With PBE, we obtain for Si3Sb4 in I-43d a bulk modulus of 24 GPa.
With PBE, we obtain for double perovskite Ba2YNbO6 a bulk modulus of 135 GPa.
Calculations on B3N2P in No. 44 with PET-MAD-S 1.6 (machine-learned potential) yield a bulk modulus of 255 GPa.
With MACE-MPA-0 (machine-learned potential), we obtain for cubic perovskite CsGeBr3 a bulk modulus of 23 GPa.
With PET-MAD-S 1.6 (machine-learned potential), we obtain for Ta2CGe in No. 166 a bulk modulus of 165 GPa.
Calculations on RuPtNi6Si8 in No. 6 with MACE-MPA-0 (machine-learned potential) yield a bulk modulus of 167 GPa.
Calculations on InBiF4 in No. 65 with PBEsol yield a bulk modulus of 30 GPa.
Calculations on TiSiC2 in P3m1 with PET-MAD-S 1.6 (machine-learned potential) yield a bulk modulus of 183 GPa.
With MACE-MPA-0 (machine-learned potential), we obtain for In3Al2As5 in Imm2 a bulk modulus of 61 GPa.
With PBEsol, we obtain for VB2 in No. 191 (on the lattice of TaB2) a bulk modulus of 147 GPa. In experiments on VB2 (P6/mmm), the bulk modulus is 262 GPa (high-pressure X-ray diffraction).
With PET-OMat-S (machine-learned potential), we obtain for Sc2FeO3S in No. 187 (remark: doubtful: it relaxed to a cell whose proportions differ from the given one's by over 8%) a bulk modulus of 44 GPa.
With PET-MAD-S 1.6 (machine-learned potential), we obtain for beta-brass (CuZn) in Pm-3m a bulk modulus of 117 GPa. In experiments on CuZn (Pm-3m), the bulk modulus is 116.2 GPa (from measured elastic constants).
With PET-OMat-S (machine-learned potential), we obtain for Fe2PtPd in I4/mmm a bulk modulus of 64 GPa.
Calculations on CdCl2-type NiCl2 in R-3m with r2SCAN+rVV10 yield a bulk modulus of 32 GPa. As measured, it has a bulk modulus of 25.3 GPa.
With PET-OMat-S (machine-learned potential), we obtain for Ni3PSn2Cl in No. 160 a bulk modulus of 69 GPa.
Calculations on double perovskite Ba2FeWO6 in No. 225 with PBEsol yield a bulk modulus of 153 GPa.
Calculations on cubic perovskite BaMoO3 in Pm-3m with SevenNet-l3i5 (machine-learned potential) yield a bulk modulus of 147 GPa.
Calculations on HfTiMo2N4 in No. 25 with SevenNet-0 (machine-learned potential) yield a bulk modulus of 290 GPa.
Calculations on SrMg2Bi2 in No. 164 with LDA yield a bulk modulus of 40 GPa.
With PBEsol, we obtain for CuAu-ordered Ga2AsP in No. 115 a bulk modulus of 77 GPa.
Calculations on SrNb3C6 in No. 160 with MACE-MPA-0 (machine-learned potential) yield a bulk modulus of 158 GPa.
With PET-OMat-S (machine-learned potential), we obtain for Ta2VC3 in No. 174 a bulk modulus of 247 GPa.
Calculations on SnSi3C2Ge2 in No. 35 with PET-MAD-S 1.6 (machine-learned potential) (remark: doubtful: it relaxed to a cell whose proportions differ from the given one's by over 8%) yield a bulk modulus of 113 GPa.
With SevenNet-0 (machine-learned potential), we obtain for Mn3PtNi2Sb3 in P3m1 a bulk modulus of 104 GPa.